Calculated properties

In experiments on GdFeO3 (Pnma), the bulk modulus is 182 GPa (GdFeO3-type perovskite, isothermal, from high-pressure compression). Calculations on GdFeO3 [Pnma] with BLYP yield a bulk modulus K of 153 GPa.

Calculations on monoclinic NbF$_{5}$ [C2/m, #12] with r2SCAN+rVV10 yield a theoretical band gap of 5.52 eV.

Measurements on MoO3 (Pnma) find an optical gap of 3.05 eV (approximate). Calculations on alpha-MoO$_{3}$ [Pnma, #62] with HSE06+D3 (remark: D3 may have made this false) yield a theoretical band gap of 3.43 eV.

Measurements on Ba4Au3Ge20 (Pm-3n) find a volume of 23.32 Å³/atom (diffraction). With r2SCAN, we obtain for type-I clathrate Ba$_{4}$Au$_{3}$Ge$_{20}$ a V/N of 23.6 Å^3/atom.

With vdW-DF-cx, we obtain for tolbachite (CuCl$_{2}$) a theoretical band gap of 0.42 eV.

With SCAN, we obtain for tetragonal Na$_{3}$SbS$_{4}$ a ΔH$_{f}$ of -0.92 eV per atom.

As measured, NaBa4Sb3O12 (Im-3m) has a static permittivity of 14.8 (cubic, at 1 MHz). Calculations on cubic NaBa$_{4}$Sb$_{3}$O$_{12}$ [Im$\bar{3}$m, #229] with HSE06 yield a static k value of 26.9.

In experiments on BeAl2O4 (Pnma), the refractive index is 1.75 (at 589 nm) and the size of the birefringence is 0.009 (chrysoberyl, single crystal, at 589 nm). With r2SCAN with independent particles and HSE06's gap, at 589 nm, we obtain for orthorhombic BeAl$_{2}$O$_{4}$ [Pnma, #62] (structure from r2SCAN relaxation) an optical index n of 1.70 and a birefringence δ of 0.00707.

With MS2, we obtain for tetragonal RbPb$_{2}$Br$_{5}$ [I4/mcm, #140] a ΔH$_{f}$ of -1.15 eV per atom.

Measurements on ZnSe (F-43m) find a band gap of 2.58 eV (sphalerite, at Γ). Calculations on zinc-blende ZnSe [F-43m] (on the r2SCAN structure) with an optimally tuned hybrid with spin-orbit coupling yield a theoretical minimum direct energy gap of 2.83 eV.

Experimentally, Cs2CdGe3S8 (P212121) has a = 7.419, b = 12.51, c = 17.084 Å (293 K, diffraction, on the paper's own axes). Calculations on Cs2CdGe3S8 [P212121] with r2SCAN+D4 yield a unit-cell parameter a of 7.454 Å, a lattice constant b of 12.565 Å and a unit-cell parameter c of 17.155 Å.

Experimentally, Si (Fd-3m) has a smallest direct gap of 3.4 eV (300 K). Calculations on diamond cubic Si [Fd-3m] (on the r2SCAN structure) with G₀W₀@PBE yield a theoretical minimum direct energy gap of 3.27 eV.

Experimentally, BaHgSe2 (Pmc21) has a volume of 30.76 Å³/atom (153 K, diffraction). Calculations on orthorhombic BaHgSe$_{2}$ [Pmc2$_{1}$, #26] with MS2 yield a V/N of 31.2 Å^3/atom.

In experiments on CdS (F-43m), the highest zone-centre phonon is 246 cm⁻¹ (film, 4.1 nm, 100 K, in situ resonant Raman). Calculations on greenockite (CdS) with PET-MAD, harmonic, on a structure that the potential relaxed and DFT didn't (remark: without LO-TO splitting) yield an ω$_{max}$(Γ) of 301 1/cm.

When BaPd(IO3)4 (P1) is measured, the band gap is 1.97 eV (UV-vis diffuse reflectance). Calculations on BaPd(IO3)4 [P1] (on the r2SCAN structure) with G0W0 and the Bethe-Salpeter equation, for the lowest exciton, which may be dark or indirect yield a theoretical optical energy gap of 1.84 eV.

With SCAN, we obtain for cubic AgSbO$_{3}$ [Fd$\bar{3}$m, #227] a ΔH$_{f}$ of -1.08 eV per atom.